DFT results

Q: What does r²SCAN give for Ba2P [Fm-3m]?
A: The bulk modulus is 32 GPa.

Q: What does GFN1-xTB (tight binding) give for InAl3PAs3 [Pmm2, No. 25] (under an applied pressure of 2 GPa)?
A: The volume is 22.1 Å³/atom.

Task: estimate the HSE06 result for RhAl2In [I-4m2, No. 119].
Answer: calculated band gap 0.00 eV

Task: estimate the PBEsol result for RbFeSe2 [I-4m2, No. 119] (remark: not the ground state).
Answer: elastic constant C12 12.45 GPa, elastic constant C13 21.49 GPa, elastic constant C33 45.99 GPa, elastic constant C44 23.34 GPa, largest spin moment on one atom 1.103 μB and Poisson's ratio (Hill average) 0.232
Measurements on RbFeSe2 (C2/c) find an ordered moment of 2.66 μB (for Fe, moment perpendicular to chain).

Q: What does N12 give for LiNbOsPb [F-43m, No. 216]?
A: The mean electron mass is 0.44 m_e.

Q: What does PBEsol give for In4P3Bi [P-43m, No. 215] (remark: without LO-TO splitting)?
A: The top optical phonon is 288 cm-1.

Task: estimate the optB86b-vdW result for InSbS3 [Cmc21, No. 36].
Answer: calculated smallest direct gap 1.135 eV

Q: What does HSEsol+SOC give for ZnGePAs [Cc, No. 9]?
A: The transverse speed of sound in a polycrystal is 3.213 km/s and the elastic Debye temperature is 386.0 K.

Q: What does HSE06 give for ZnSe [R3m, No. 160]?
A: The calculated smallest direct gap is 2.468 eV.
In experiments on ZnSe (F-43m), the band gap is 2.82 eV.

Q: What does PBEsol give for Al5C3N [P63mc, No. 186]?
A: The static permittivity is 15.3.

Q: What does r²SCAN give for Sr2Ge3Al5 [P-4m2, No. 115]?
A: The energy of formation is -0.25 eV/atom.

Task: estimate the HSE06 result for SrPbFeNbO6 [F-43m, No. 216] (remark: not the ground state).
Answer: highest zone-centre vibration of the computed cell 848.6 cm⁻¹

Task: estimate the HSE06+D3 result for TeAsCl [P63mc, No. 186] (uniaxial [1-100] strain of +1.2%).
Answer: calculated smallest direct gap 1.825 eV, energy relative to the unstrained cell 0.769 meV/atom and uniaxial stress, positive in tension 0.824 GPa

Q: What does r²SCAN give for La3Tl3S3TeSe2 [Cm, No. 8] (+1.8% [100]/[010] shear strain)?
A: The energy relative to the unstrained cell is 0.751 meV/atom and the shear stress is 0.418 GPa.

Q: What does GLLB-SC give for InGa3AlAs2Sb3 [Cm] (at 1.5 GPa)?
A: The calculated smallest direct gap is 0.615 eV.

Task: estimate the HSE06 result for LuTaSe4 [P2/c, No. 13] (uniaxial [010] strain of -2%) (remark: without LO-TO splitting).
Answer: top optical phonon 274 cm-1